As measured, O12 Sc6 W1 (R-3) has a volume of 11.66 Å³/atom (diffraction). With PBEsol, we obtain for O12 Sc6 W1 (R$\bar{3}$) a V/N of 11.2 Å^3/atom.
Calculations on As1 B2 P1 (I$\bar{4}$2d) (uniaxially strained by -3% along [110]) with PET-MAD-S 1.6 (machine-learned potential) yield a V/N of 12.3 Å^3/atom.
With rVV10, we obtain for ordered ZrS$_{1.5}$Te$_{0.5}$ (P3m1) a V/N of 25.1 Å^3/atom.
With optB88-vdW, we obtain for Ba1 Bi2 O4 (R$\bar{3}$m) a V/N of 21.4 Å^3/atom.
Calculations on zirconium diselenide (Pbca) with HSE06 yield a V/N of 22.9 Å^3/atom.
Calculations on Ba1 Lu2 O3 (P$\bar{3}$m1) with r²SCAN-L yield a V/N of 15.5 Å^3/atom.
In experiments on Ag3In (Pm-3m), the volume is 17.79 Å³/atom (diffraction). With r²SCAN+rVV10, we obtain for Ag3In (P63/mmc) a V/N of 18.0 Å^3/atom.
With MEAM (force field), we obtain for Mn1 Ni5 (P2/m) a V/N of 11.2 Å^3/atom.